How well do first-principles methods describe Ge5F12 (P21/c)?

Volume
- calculated, r2SCAN: 15.06 Å³/atom
- calculated, r²SCAN+rVV10: 14.18 Å³/atom
- expt.: 15.12 Å³/atom (diffraction)